Computed values

rutile vanadium dioxide, neutral vanadium monovacancy, O-rich environment, 24 atoms per supercell by GGA-PBEsol -> energy of formation -2.62 eV
WTiSe4 (Pmma) by GFN1-xTB (tight binding) (remark: doubtful: it relaxed to a cell whose proportions differ from the given one's by over 8%) -> theoretical band gap 0.00 eV
Ni2Cu3Au3 (P2/m) by PET-OMat-S (machine-learned potential) -> E_form 0.02 eV atom⁻¹
YAl3P3N (Cm) by GGA-PBE -> E_form -0.87 eV atom⁻¹
(110) ZrGeTe4 surface (Cmc21), film 3.8 angstroms in thickness by HSE06@PBE -> theoretical band gap 1.99 eV [experiment: bulk ZrGeTe4 (Cmc21): band gap 0.5 eV (photoresponse onset)]
(110) ZrPdSn surface (F-43m), film 8.9 angstroms in thickness by MACE-MPA-0+D3(BJ) (machine-learned potential) -> surface formation energy 1.88 J/m^2
tungsten trioxide (WO3) (P4/mmm), +2% biaxial strain in the (001) plane by GGA-PBEsol -> lattice parameter a 3.884 Å, c 3.798 Å
α-alumina (R-3c) by PBE0 -> theoretical band gap 8.75 eV [experiment: band gap 8.7 eV (hR10, ceramic, >99% purity)]
InAlPSb (P3m1) by GGA-PBEsol -> lattice parameter a 4.247 Å, c 6.966 Å, density ρ 4.494 g/cm^3, nearest-neighbor distance averaged over all atoms 2.491 Å, mean bond length at the Al site for 4-fold coordination 2.569 Å
hafnium carbide (HfC) (P63/mmc), (0001) face, film 7.0 angstroms in thickness by GGA-PBEsol (remark: doubtful: it includes the strain energy of another functional's geometry) -> surface formation energy 1.92 J/m^2 [experiment: HfC (phase not stated): mean surface energy 1.825 J/m² (1773 K, multiphase equilibrium)]
(110) germanium-I surface, H-passivated thin film, t = 10.2 Å by GGA-PBE -> nucleus-to-nucleus film thickness excluding hydrogen atoms 8.043 Å, minimum interatomic distance excluding H atoms 2.470 Å
WMoO6 (Pmc21) by LAK (remark: doubtful: it includes the strain energy of another functional's geometry) -> E_form -2.25 eV atom⁻¹
Cd4HgTe5 (R3m) by PW91 (remark: doubtful: it includes the strain energy of another functional's geometry) -> E_form -0.36 eV atom⁻¹
CsAuTe (Pmma), Sb substituting for Te, under -2.4% of biaxial strain in the (001) plane, 1 in 8 by GGA-PBEsol -> net μ_spin per cell 0.965 μ_B, maximum site-projected spin moment 0.177 μ_B
divanadium nitride (V2N) (I41/amd), (110) face, film 4.2 angstroms in thickness by WC -> electronic density of states near the Fermi level (within about 0.2 eV) 1.163 states/eV per atom
ReMo3S3Se2Te3 (Cm) by PBE+D3(BJ) -> electronic density of states near the Fermi level (within about 0.4 eV) 0.228 states/eV per atom, ΔH_mix relative to Mo4S3Se2Te3 (Cm) and Re4S3Se2Te3 (Cm) 5.840 meV per atom
Ti2NbN3 (I4/mmm) by PET-OMat-S (machine-learned potential) -> C44 99.08 GPa
(010) ZrTiSi4 surface (Amm2), film 7.2 angstroms in thickness by GGA-PBEsol -> nearest-neighbor distance averaged over all atoms 2.492 Å, separation of the film's two opposite outermost atomic planes 5.939 Å, minimum nearest-neighbour distance 2.379 Å
ZrTaIr2Si2 (Pmn21) by LDA (remark: doubtful: it includes the strain energy of another functional's geometry) -> E_form -1.02 eV atom⁻¹
antimony arsenide (SbAs) (R3m), (11-20) face, film 14.2 angstroms in thickness by LDA -> CBM depth below vacuum 4.63 eV
Ta6Mo (C2/m) by GGA-PBEsol -> lattice parameter a 10.31 Å, lattice parameter b 3.242 Å, c 7.313 Å, density ρ 16.23 g/cm^3, nearest-neighbor distance averaged over all atoms 2.771 Å, lattice angle β of the conventional cell 98.35 °
InAl3O6 (R3), Cd substituting for In, 1 in 4 by GGA-PBEsol -> net μ_spin per cell 1 μ_B, maximum site-projected spin moment 0.100 μ_B
GaAl3Sb2As2 (Amm2), neutral Sb interstitial, 32-atom cell, from the pure elements by GGA-PBE (remark: doubtful: it includes the strain energy of another functional's geometry) -> energy of formation 3.74 eV
(010) BiVN2F2 surface (Cmmm), film 7.5 angstroms in thickness by GGA-PBE -> work function φ 5.73 eV